First-principles data

MoCo2, (001) film, about 8 Å thick ({0001} on the underlying hexagonal axes), with Ni for the outermost Co
functional: r2SCAN
magnetic moment: 0.28 μB/atom

Ag₅Se₄ [#87], (101) surface plane, 11.8 Å thick
functional: PBEsol
calculated band gap: 0.00 eV

FeSi₂Zr₂ [#127], (100) surface plane, 12.3 Å thick
functional: PBEsol
density of states within about 0.2 eV of the Fermi level: 0.686 states/eV per atom

CaOSSr [#109]
functional: HSE06
remark: doubtful: the cell and its end members may not have kept one structure
energy of mixing from SrCaO2 and SrCaS2 in the I41/amd structure: 147.1 meV/atom

AlCaGa₂Pd₄ [#166], (101̄0) surface plane, 5.0 Å thick
functional: r2SCAN
surface energy: 1.10 J/m2

CuSbYb [#186], (112̄0) surface plane, 4.5 Å thick
functional: HSE06
remark: doubtful: this k-mesh is coarse for a metal; 4f levels left out
electron affinity: 2.90 eV

Ca₂Si₂SrZn₂ [#166], (112̄0) surface plane, 6.3 Å thick
functional: r²SCAN+SOC
density of states within about 0.2 eV of the Fermi level: 0.506 states/eV per atom

GeSe [R-3m], sheet, 3 layers
functional: MVS
calculated smallest direct gap: 1.057 eV
experimental value: GeSe (Pnma): smallest direct gap = 1.52 eV (nanostructure, 4 layers, diffuse reflectance)